Computed values

[PET-OMat-S (machine-learned potential)] Al3Co4Ag (space group P3m1): elastic constant C44 = 45.60 GPa, Poisson's ratio (Hill average) = 0.323, longitudinal speed of sound in a polycrystal = 5.342 km/s, transverse speed of sound in a polycrystal = 2.730 km/s, elastic Debye temperature = 384.9 K
[r2SCAN] In5GaP3Sb3 (space group Pmm2), on the lattice of In5GaAs3Sb3: mean distance to the nearest neighbour = 2.677 Å, mean distance from the P site to its 4 nearest neighbours = 2.627 Å
[rVV10] TiTa2NbS8 (space group P2/m), +5.4% shear strain between [100] and [001]: density of states within about 0.4 eV of the Fermi level = 0.515 states/eV per atom, energy relative to the unstrained cell = 2.961 meV/atom, shear stress = 0.895 GPa
[r2SCAN] Ru (space group R-3m): density = 12.35 g/cm³, mean distance to the nearest neighbour = 2.629 Å, lattice constant a = 2.703 Å, lattice constant c = 19.32 Å, mean distance from the Ru site to its 12 nearest neighbours = 2.679 Å [measured: Ru (hcp, P63/mmc): density 12.3 g/cm³ (300 K)]
[HSE06+D3(BJ)] GeS (space group Imma), at 3 GPa: theoretical smallest direct gap = 1.040 eV [measured: GeS (Pnma) at ambient pressure: smallest direct gap 1.6 eV (single crystal, room-temperature absorption)]
[r2SCAN] Al6AsN5 (space group P31m): energy of formation = -1.29 eV per atom
[PBEsol+DMFT] YFeGa (space group P4/nmm): theoretical band gap = 0.00 eV
[MS-PBEl] Au5Zn3 (space group P4/mmm): density of states within about 0.2 eV of the Fermi level = 0.234 states/eV per atom
[r2SCAN0] Cd3Zn5S4Se4 (space group P3m1): theoretical band gap = 2.71 eV
[r2SCAN+D3(BJ)] Sn2Pt3S5Se5 (space group P3m1): volume = 21.6 Å³ per atom
[r2SCAN] BaRu2SiP (space group I4mm), uniaxial strain ∥ [001]: -1%: volume = 20.0 Å³ per atom
[PET-MAD-S 1.6 (machine-learned potential)] Ag2Mo2O7 (space group P-1), +2% biaxial strain in the (100) plane: volume = 13.9 Å³ per atom [measured: unstrained Ag2Mo2O7 (P-1): volume 13.36 Å³/atom (diffraction)]
[PET-OMat-S (machine-learned potential)] Ru2VO6 (space group P4_2/mnm) (remark: doubtful: it relaxed to a cell whose proportions differ from the given one's by over 8%): lowest optical phonon at the zone centre (negative if imaginary) = 141.3 cm⁻¹
[HSE06] V6CSe2 (space group C2/m): theoretical band gap = 0.00 eV
[EAM (force field)] Ti2MoNi (space group P4/mmm): volume = 15.5 Å³ per atom
[PET-OMat-S (machine-learned potential)] Ti2Fe7 (space group Fmmm): energy of formation = -0.16 eV per atom
[PBEsol+SOC] Ti4Ru (space group R-3m): density of states within about 0.2 eV of the Fermi level = 1.030 states/eV per atom
[PBEsol] Co2BiCu2In (space group P3m1): density of states within about 0.2 eV of the Fermi level = 0.919 states/eV per atom, spin polarisation near the Fermi level = -40.81 %, largest spin moment on one atom = 0.690 μB
[vdW-DF-cx] Ca2HfTi3Ir4 (space group C222), fixed Ca2HfZr3Ir4 cell: density of states within about 0.2 eV of the Fermi level = 0.884 states/eV per atom
[SCAN+rVV10] HfB12 (space group Fm-3m): theoretical band gap = 0.00 eV
[MEAM (force field)] Fe3Ni7 (space group C2/m), under biaxial strain of +3% in the (001) plane: energy relative to the unstrained cell = 19.11 meV/atom, mean in-plane stress, positive in tension = 8.715 GPa
[optB88-vdW] Sr3As2 (space group R-3c): volume = 37.1 Å³ per atom
[PBEsol] Au2In2Sb (space group P-3m1), under biaxial strain of -2% in the (0001) plane: theoretical band gap = 0.00 eV
[r2SCAN] Mg2Fe3Ge (space group R-3m): density of states within about 0.2 eV of the Fermi level = 0.706 states/eV per atom, spin polarisation near the Fermi level = -64.96 %, largest spin moment on one atom = 2.380 μB
[r2SCAN] Sr2FeO3H (space group Immm): density of states within about 0.2 eV of the Fermi level = 0.181 states/eV per atom, spin polarisation near the Fermi level = 24.22 %, shear modulus (Hill average) = 58.75 GPa, Young's modulus (Hill average) = 148.9 GPa, largest spin moment on one atom = 3.299 μB, Poisson's ratio (Hill average) = 0.267
[MACE-MPA-0 (machine-learned potential)] Pb4Hf3O10 (space group I4/mmm): lowest optical phonon at the zone centre (negative if imaginary) = -96.27 cm⁻¹
[PBEsol] Y4AuAsSe2 (space group P2/m), -1.6% uniaxial strain along [010]: density of states within about 0.2 eV of the Fermi level = 0.501 states/eV per atom, energy relative to the unstrained cell = 1.681 meV/atom, uniaxial stress, positive in tension = -1.343 GPa
[r2SCAN] Ag3Al5 (space group Pmmm): theoretical band gap = 0.00 eV
[SCAN] InPbTe2 (space group P4/mmm): density of states within about 0.2 eV of the Fermi level = 0.392 states/eV per atom
[PET-OMat-S (machine-learned potential)] SrPdSn2 (space group Cmcm): energy of formation = -0.68 eV per atom
[r2SCAN] Pb2ZrTiO6 (space group P4/mmm) (remark: doubtful): mean electron mass = 0.82 electron masses
[PET-OMat-S (machine-learned potential)] AlIr2Cu21 (space group P2/m): lowest optical phonon at the zone centre (negative if imaginary) = 46.34 cm⁻¹